* rhombohedral C3Si2 (#160), biaxially strained by -2% in the (11-20) plane: MEAM (force field) average volume per atom 8.5 Å³ per atom
* T1-phase sodium niobium oxide, biaxially strained by -4.5% in the (001) plane: PET-MAD-S 1.6 (machine-learned potential) average volume per atom 11.0 Å³ per atom [measured: unstrained NaNbO3 (Pbcm): volume = 11.88 Å³/atom (diffraction)]
* orthorhombic KTeSeO6 (#74): SevenNet-l3i5 (machine-learned potential) average volume per atom 14.4 Å³ per atom
* CuScSn2O6 (Amm2): SevenNet-0 (machine-learned potential) average volume per atom 13.5 Å³ per atom